HSE06 hybrid DFT predicts that a Ge-on-Si substitution (Ge_Si) (site 1 of 3) in TiSi₆C₇ (Imm2) (3.33% Ge doping) has a calculated largest energy gap near the Fermi level of 1.992 eV and a calculated occupied-unoccupied gap of 1.992 eV.
GW (G0W0@r2SCAN) gives Y2Se2Te (Immm) a calculated largest energy gap near the Fermi level of 2.647 eV and a calculated occupied-unoccupied gap of 2.647 eV.
optB88-vdW predicts that Mg2HgZn2Se5 (Cm) has a calculated largest energy gap near the Fermi level of 0.655 eV and a calculated occupied-unoccupied gap of 0.655 eV.
GGA-PBEsol predicts that a S-on-O substitution (S_O) in Cs₂MoOCl₅ (I4mm) (substituted fraction x = 1/4) (remark: doubtful) has a calculated largest energy gap near the Fermi level of 0.907 eV.
In the lab, undoped Sr2TiO4 (I4/mmm) shows a band gap of 3.52 eV (powder, 295 K, diffuse reflectance). HSE06 hybrid DFT predicts that a Se-on-O substitution (Se_O) (next to 1 Ti) in layered perovskite Sr₂TiO₄ (12.5% Se doping) has a calculated largest energy gap near the Fermi level of 3.227 eV and a calculated occupied-unoccupied gap of 3.227 eV.
r2SCAN meta-GGA gives a Ge-on-P substitution (Ge_P) (site 4 of 4) in InGa₆P₇ (P1) (substituted fraction x = 1/21) a calculated largest energy gap near the Fermi level of 1.695 eV and a calculated occupied-unoccupied gap of 0.000 eV.
HISS gives a Na-on-Sr substitution (Na_Sr) (site 2 of 2) in Sr₄RuGaO₈ (Cmmm) (12.5% Na doping) (remark: not the ground state; doubtful: the cell isn't fully relaxed) a calculated largest energy gap near the Fermi level of 2.413 eV, a calculated occupied-unoccupied gap of 0.000 eV, a total spin moment ms of the cell of 5 μ_B and a largest on-site spin moment of 1.876 μ_B.
In the lab, undoped GeBi2Te4 (trigonal, R-3m) shows a band gap of 0.19 eV. HSE06 hybrid DFT gives a Nb-on-Bi substitution (Nb_Bi) in GeBi₂Te₄ (R-3m) (substituted fraction x = 1/8) a calculated largest energy gap near the Fermi level of 0.697 eV, a calculated occupied-unoccupied gap of 0.697 eV, a total spin moment ms of the cell of 2 μ_B and a largest on-site spin moment of 1.435 μ_B.